Calculated properties

Bi₈PbInAl₂Sr₄ (space group Pmm2, No. 25)
functional: MACE-MPA-0 (machine-learned potential)
highest zone-centre vibration of the computed cell: 147.8 cm⁻¹

Ag₂SiO₃ (space group Pmmn, No. 59)
functional: PBEsol
transverse speed of sound in a polycrystal: 2.171 km/s
elastic Debye temperature: 313.7 K

CoAsO₄ (space group C2/m, No. 12), two-dimensional (2D) nanosheet, 2 layers thick
functional: rVV10
electron affinity: 6.16 eV

InLa₃Mg₂ (space group C2/m, No. 12), Hg substituting for In (Hg_In), 1-in-4 replacement
functional: PBEsol
substitution energy: 0.02 eV

Pb8SSe6Te (space group Cmmm), neutral Pb vacancy (next to 1 S and 5 Se), 32-atom cell, from the pure elements
functional: r2SCAN
formation energy: 2.59 eV

(110)-oriented YB₆ surface (space group Pm3̄m, No. 221), 8.6 Å thin film
functional: r2SCAN+SOC
density of states within about 0.2 eV of the Fermi level: 0.267 states/eV per atom

(101̄0)-oriented CuNi₃Y₂ surface (space group P6₃/mmc, No. 194), 4.4 Å thin film
functional: HSE06
density of states within about 0.2 eV of the Fermi level: 0.622 states/eV per atom

Ru₆Ti₅Sb (space group Immm, No. 71)
functional: SevenNet-l3i5 (machine-learned potential)
lowest optical phonon at the zone centre (negative if imaginary): 86.88 cm⁻¹

(100)-oriented alpha-ThCl₄ surface, 6.4 Å thin film
functional: r2SCAN+D4
remark: doubtful: the cells may differ in a second way, such as a distortion that only some of them made, so their differences needn't come from the stated change
electron affinity: 3.87 eV

PbSrGeSe₄ (space group Ama2, No. 40)
functional: PET-OMAD-S (machine-learned potential)
volume: 27.8 Å³ per atom

UAu2 (space group P6/mmm), (10-10) surface, 12.4 Å film
functional: PBEsol
remark: not the ground state
density of states within about 0.2 eV of the Fermi level: 1.859 states/eV per atom
spin polarisation near the Fermi level: 73.89 %
largest spin moment on one atom: 2.475 μB

NbKO₃ (space group P4mm, No. 99), Sb substituting for Nb (Sb_Nb), 25% Sb doping
functional: HSE06
remark: doubtful
change in volume per atom: -2.615 %

Ag₅La (space group F4̄3m, No. 216), neutral N interstitial defect (Nᵢ), 24 atoms/cell
functional: r2SCAN+D4
density of states within about 0.4 eV of the Fermi level: 0.433 states/eV per atom

HgLiRbF₆ (space group P312, No. 149), neutral Li self-interstitial (Liᵢ), 27-atom host supercell, chemical potentials taken from the elemental phases
functional: optB88-vdW
remark: doubtful: it includes the strain energy of another functional's geometry
formation energy: -6.17 eV

WTi2O6 (space group P-31m), (10-10) surface, 17.2 Å film
functional: LDA
net magnetic moment: 0.08 μB per atom

h-InYO₃
functional: TASK
calculated widest gap near the Fermi level: 3.510 eV
calculated gap between filled and empty levels: 3.510 eV
measured: band gap = 3.8 eV (powder, diffuse reflectance edge)

W₃Ta₃C₂N₄ (space group P3m1, No. 156)
functional: HSE06
formation energy: -0.72 eV per atom

(110)-oriented Al₄Pd₃Mn surface (space group P4/mmm, No. 123), 4.2 Å thin film
functional: HSE12
work function: 4.75 eV

ordered Sn₁.₅Si₁.₅C (space group Pmm2, No. 25)
functional: TM
density of states within about 0.4 eV of the Fermi level: 0.187 states/eV per atom

CaCd2 (space group P63/mmc), (10-10) surface, 5.1 Å film
functional: HSE06
work function: 3.03 eV

HfPd3 (space group Pm-3m), Zr substituting for Hf, 1 in 8
functional: WC
remark: doubtful: the average over energy may be far from the value at the Fermi level itself, and can even change the other way
density of states within about 0.4 eV of the Fermi level: 0.628 states/eV per atom

MgLa2SiO6 (space group I4/m)
functional: HSE06
calculated widest gap near the Fermi level: 4.914 eV
calculated gap between filled and empty levels: 4.914 eV

YSiO (space group R3̄m, No. 166)
functional: r2SCAN
formation energy: -2.38 eV per atom

AuAg4 (space group R-3m), (10-11) surface, 9.9 Å film
functional: EAM (force field)
surface energy: 1.06 J/m²